AM05 predicts that Pt3Ga in R-3m, rhombohedral has a V/N of 14.6 Å³ per atom. In experiments on Pt3Ga (P4/mbm), the volume is 14.76 Å³/atom (diffraction). r2SCAN gives AcZn2VN4 in I-42m (remark: without LO-TO splitting) a maximum zone-center phonon frequency (no LO-TO splitting) of 791 cm^-1. r²SCAN+D3(BJ) gives 3R-WS2 in R3m (+1.2% uniaxial strain along [1-100]) a calculated energy gap of 1.13 eV. Experimentally, unstrained WS2 (3R, R3m) has an optical gap of 2.07 eV. r2SCAN predicts that Ag2ZnSiS4 in I-42m, tetragonal has a min. optical phonon freq. at Γ (imag. as negative) of 47.33 cm^-1, a directionally averaged lattice thermal conductivity κL at 300 K of 0.998 W/mK, a lattice thermal conductivity perpendicular to the c axis at 300 K of 1.167 W/mK and an isotopically pure lattice thermal conductivity κ_pure at 300 K, averaged over x, y and z of 1.005 W/mK. DD-RSH-CAM predicts that Ca2SiTe4 in I-42m, tetragonal has a calculated energy gap of 2.79 eV. AM05 gives Au2HgSnSeTe3 in Cm, monoclinic a ΔHf of -0.10 eV per atom. LDA predicts that thortveitite-type Sc2Si2O7 has a ΔHf of -3.50 eV per atom. LDA gives K2AlH5 in P4/mmm, tetragonal a min. optical phonon freq. at Γ (imag. as negative) of 105.2 cm^-1. PBEsol predicts that Mg2Hg4Se5S in Cm, monoclinic has a calculated minimum direct band gap of 0.259 eV. WC gives Mg2RuH6 in Fm-3m, cubic (remark: doubtful) a hole effective mass (harmonic mean over directions) of 7.956 mₑ. HISS gives TaZnGaMg in I-4m2, tetragonal a calculated energy gap of 0.00 eV. PBEsol+DMFT gives B2 HfNi in Pm-3m, cubic a largest paramagnetic-state d-shell local moment at long times of 0.079 Bohr magnetons, a largest unscreened (instantaneous) d-shell local moment of 1.054 Bohr magnetons and a ratio of the quasiparticle effective mass to the band mass of 1.157.